Formula & Symmetry & System & Functional & Remark & Result & experiment \\
\hline
SnTe (stannous telluride) & Fm$\bar{3}$m & constrained to the GeTe lattice & DFT (PBEsol) & - & mean nearest-neighbour distance 2.952 angstrom; average distance from the Sn site to its 6 nearest neighbors 2.952 angstrom & - \\
full-Heusler Ga$_{2}$IrLi & - & (001)-plane biaxial strain: -1.5% & DFT (r2SCAN) & - & electronic DOS in a window of about ±0.2 eV centered on the Fermi energy 0.356 states/eV per atom; average v$_{F}$ 8.646 10⁵ m/s; strain energy 0.652 meV per atom; mean in-plane stress σ$_{∥}$ (positive = tensile) -0.629 GPa & - \\
AlO$_{6}$ScY$_{2}$ & P$\bar{6}$m2 & - & SevenNet-0 (machine-learned potential) & - & incompressibility 159 GPa & - \\
Be$_{4}$PbSSe$_{4}$ & Imm2 & constrained to the CdBe$_{4}$SSe$_{4}$ lattice & r2SCANh & - & theoretical band gap 1.07 eV & - \\
Cd$_{2}$S$_{3}$Se$_{2}$Zn$_{3}$ & R3m & - & Stillinger-Weber (force field) & - & incompressibility 71 GPa & - \\
FePt2Ni3 & P4/mmm & -1% biaxial strain in the (001) plane & DFT (PBEsol) & - & unit-cell parameter a 2.609 angstrom; unit-cell parameter c 10.72 angstrom; volumetric mass density 14.16 g/cm3; mean nearest-neighbour distance 2.537 angstrom; shortest Pt–neighbor distance in the first coordination shell 2.603 angstrom; longest Pt bond length in the first coordination shell 2.634 angstrom & - \\
Al$_{4}$C$_{4}$Zr & P$\bar{3}$m1 & - & DFT (r2SCAN) & - & unit-cell parameter a 3.340 angstrom; unit-cell parameter c 21.99 angstrom; volumetric mass density 3.864 g/cm3; mean nearest-neighbour distance 2.041 angstrom; shortest C–neighbor distance in the first coordination shell 1.916 angstrom; longest C bond length in the first coordination shell 2.382 angstrom & a = 3.325, c = 21.972 Å (X-ray powder diffraction) \\
Ba$_{3}$O$_{9}$PbTi$_{2}$ & Cmmm & - & r2SCAN+rVV10 & doubtful: it includes the strain energy of another functional's geometry & formation energy -3.01 eV/atom & - \\
O$_{8}$Sn$_{3}$Ti & Fmm2 & at p = 3 GPa & DFT (PBE) & - & theoretical band gap 2.53 eV & - \\
AlCu & P4/mmm & uniaxial strain ∥ [110]: -2.25%, transverse dimensions constant & DFT (PBEsol) & - & lowest optical phonon frequency at Γ (imaginary shown as negative) 225.2 1/cm & - \\
Eu2MgO3 & Immm & - & DFT (PBEsol) & - & magnetic moment 2.33 μB/atom & - \\
AlNbO4 & P21 & - & SevenNet-0 (machine-learned potential) & - & Hill shear modulus 40.49 GPa; Hill-averaged Young's modulus 104.9 GPa; Voigt-Reuss-Hill Poisson ratio ν$_{VRH}$ 0.296; polycrystalline longitudinal elastic wave velocity v$_{l}$ 5.726 km s⁻¹; transverse sound velocity v$_{t}$ of the polycrystalline aggregate 3.085 km s⁻¹; Debye temperature Θ$_{D}$ from the average sound velocity 448.3 K & - \\
Ni$_{2}$PtSi$_{6}$ & P$\bar{3}$m1 & - & rVV10 & - & electronic DOS in a window of about ±0.2 eV centered on the Fermi energy 0.312 states/eV per atom & - \\
C$_{2}$HfSi & P3m1 & constrained to the TiSiC$_{2}$ lattice & DFT (PBEsol) & - & mean nearest-neighbour distance 1.876 angstrom; average distance from the Hf site to its 4 nearest neighbors 2.036 angstrom & - \\
MoSe$_{4}$Sn & P$\bar{6}$m2 & at p = 6 GPa & DFT (LDA) & - & theoretical band gap 0.00 eV & - \\
delafossite CuO$_{2}$Y & R$\bar{3}$m & - & DFT (PBE) & - & atomic volume 15.8 Å³/atom & - \\